## orthorhombic Au$_{2}$Ca in Imma
RPBE results
lattice constant a: 4.7234 Å
lattice constant b: 7.2894 Å
lattice constant c: 8.359 Å
measured: a = 4.6, b = 7.085, c = 8.055 Å (diffraction, on the paper's own axes)

## barium-doped HfO$_{2}$ in the polar Pca2_1 phase, Ba on 6.25% of cation sites with compensating V_O on 3.12% of O sites, (111) film, equibiaxial strain 0%, one SQS realization, cell contents Hf$_{30}$Ba$_{2}$O$_{62}$
r2SCAN+rVV10 results
remark: not checked against measurements
lattice constant a: 5.280 Å
lattice constant b: 5.011 Å
lattice constant c: 5.101 Å

## GaN in the flat-layer P6_3/mmc-type hexagonal structure (planarity imposed), with Li on 12.5% and Ti on 25% of cation sites, unstressed, disorder represented by a single Ga$_{30}$Ti$_{12}$Li$_{6}$N$_{48}$ quasirandom cell
GGA-PBEsol results
remark: not checked against measurements
lattice constant a: 3.370 Å
lattice constant c: 4.485 Å

## TiO$_{2}$ (anatase, 16 f.u.) with Ti partially replaced by 1 B and 1 Ta, energetically preferred among sampled configurations, mechanically free, P1 structure, axes a ≤ b of the anatase parent cell
GGA-PBEsol results
remark: not checked against measurements
lattice constant a: 3.783 Å
lattice constant b: 3.784 Å
lattice constant c: 9.523 Å
volume per formula unit: 34.08 Å³
largest deviation of a cell angle from 90°: 0.8 degrees

## TiO$_{2}$ (anatase, 16 f.u.) with Ti partially replaced by 1 In and 1 V, energetically preferred among sampled configurations, mechanically free, P1 structure, axes a ≤ b of the anatase parent cell
GGA-PBEsol results
remark: not checked against measurements
lattice constant a: 3.777 Å
lattice constant b: 3.784 Å
lattice constant c: 9.669 Å
volume per formula unit: 34.55 Å³
largest deviation of a cell angle from 90°: 0.4 degrees

## zb-AlN:Nd with Nd on 4.17% of cation sites, unstressed, disorder represented by a single Al$_{46}$Nd$_{2}$N$_{48}$ quasirandom cell
LDA results
remark: not checked against measurements
lattice constant a: 4.385 Å

## AlN in the flat-layer P6_3/mmc-type hexagonal structure (planarity imposed), with Li on 4.17% and Hf on 8.33% of cation sites, unstressed, disorder represented by a single Al$_{42}$Hf$_{4}$Li$_{2}$N$_{48}$ quasirandom cell
LDA results
remark: not checked against measurements
lattice constant a: 3.324 Å
lattice constant c: 4.149 Å

## GaN in the flat-layer P6_3/mmc-type hexagonal structure (planarity imposed), with Mg on 4.17% and Ge on 4.17% of cation sites, unstressed, disorder represented by a single Ga$_{44}$Mg$_{2}$Ge$_{2}$N$_{48}$ quasirandom cell
r²SCAN results
remark: not checked against measurements
lattice constant a: 3.310 Å
lattice constant c: 4.717 Å